Computed values

Zr2SiAsTe2 (P-4m2)
functional: r2SCAN+rVV10
E_form: -0.98 eV atom⁻¹

CaSO4 (I41/amd)
functional: r²SCAN
ion-clamped dielectric constant: 2.63
lowest optical phonon frequency at Γ: 86 cm-1
maximum phonon frequency ω_max at Γ (with NAC): 1255 cm-1
measured: CaSO4 (anhydrite, Cmcm): electronic permittivity 2.5 (polycrystal, at optical frequencies)

IrO2 (P42/mnm), wavelength: 633, thickness: 200
functional: PBEsol, for the best-conducting or the mean polarisation
remark: above a zero of ε1 at 1.67 eV that is too damped to count
lowest plasmon energy (best-conducting or mean polarization): 8.36 eV

Zr2SbP (P63/mmc)
functional: PBEsol
resistivity ρ at 300 K: 26.5 micro-ohm cm

Nb2BiNaS4 (R-3m), wavelength: 633, thickness: 10
functional: r²SCAN
b*: -1
CIE 1976 a,b chroma: 5
integrated solar absorptance A_sol of an optically flat surface: 57 %
visible light transmission (VLT) at 10 nm film thickness: 39 %
spectral bandwidth of optical hyperbolicity: 0.71 eV
reflectivity difference ΔR between polarisations at λ = 633 nm: 21 points

half-Heusler PdScSb
functional: r²SCAN
computed bandgap: 0.33 eV
measured: band gap 0.23 eV

SnIn3PSe3 (P3m1)
functional: rev-vdW-DF2
E_form: -0.37 eV atom⁻¹

RhTe6I3 (R-3c)
functional: r2SCAN+D4
CBM effective mass: 0.34 m_e